Calculated properties

- SnS [P-6m2]: GGA-PBE average volume per atom 24.9 Å3/atom; vs observed: SnS (Pnma): volume 24.19 Å³/atom (diffraction)
- LiH2N [No. 82]: PBE+D3(BJ) average volume per atom 7.4 Å3/atom; vs observed: volume 8.13 Å³/atom (diffraction)
- rock salt rubidium bromide: PBE+SOC average volume per atom 43.1 Å3/atom; vs observed: volume 40.65 Å³/atom (diffraction)
- MgMn6Ga3As3 [No. 187], (0001)-plane biaxial strain: +2.4%: GGA-PBE average volume per atom 15.1 Å3/atom
- CoNi2Sn6 [No. 139]: GGA-PBEsol average volume per atom 19.5 Å3/atom
- Y2Ni8GaAl [Cmmm], -0.5% biaxial strain in the (010) plane: PET-OMat-S (machine-learned potential) average volume per atom 14.0 Å3/atom
- HfSnO4 [No. 115]: PBE+rVV10L average volume per atom 11.4 Å3/atom
- Li2Sr2CTe [No. 31]: GGA-PBEsol average volume per atom 21.8 Å3/atom
- BaSrHf2O6 [No. 123], (001)-plane biaxial strain: -3%: r²SCAN+rVV10 average volume per atom 13.4 Å3/atom
- NaLaSn2O6 [No. 225], under 2.5 GPa pressure: SevenNet-0+D3(BJ) (machine-learned potential) average volume per atom 13.1 Å3/atom
- ordered PdIn0.5Al1.5 [No. 42], (100)-plane biaxial strain: -1%: MACE-MPA-0 (machine-learned potential) average volume per atom 17.0 Å3/atom
- L12 Fe3Pt [No. 221]: GGA-PBE average volume per atom 13.0 Å3/atom; vs observed: volume 14.49 Å³/atom (diffraction)
- ordered Hf0.5Zr0.5N [No. 129]: MACE-MPA-0 (machine-learned potential) average volume per atom 12.0 Å3/atom
- ordered In0.5Ga0.5N [No. 115], uniaxial [100] strain of +1%: PET-OMat-S (machine-learned potential) average volume per atom 13.9 Å3/atom
- ordered Ta0.25Nb0.75N [No. 166], under 2.5 GPa pressure: GGA-PBEsol average volume per atom 10.4 Å3/atom
- Ca5EuAg3Si5 [No. 8]: PBE+U average volume per atom 23.7 Å3/atom
- NiFe [No. 166], uniaxial [0001] strain of -0.5%: GGA-PBEsol average volume per atom 10.7 Å3/atom; vs observed: unstrained NiFe (P4/mmm): volume 11.49 Å³/atom (diffraction)
- FeCo2Ni [P-6m2]: EAM (force field) average volume per atom 11.1 Å3/atom
- beta1-NiZn: LDA average volume per atom 11.0 Å3/atom; vs observed: volume 12.19 Å³/atom (diffraction)
- TaMoS2Te2 [No. 156]: PBE+D3(BJ) average volume per atom 21.1 Å3/atom
- CaCdI4 [No. 10]: r²SCAN+D4 average volume per atom 38.9 Å3/atom
- Cd2SSe [P-4m2], +1.5% biaxial strain in the (001) plane: r²SCAN average volume per atom 27.4 Å3/atom
- ordered Sn0.8Ge0.2Se2 [No. 164]: optB88-vdW average volume per atom 26.7 Å3/atom
- wurtzite indium nitride: GGA-PBEsol average volume per atom 15.5 Å3/atom; vs observed: volume 15.39 Å³/atom (diffraction)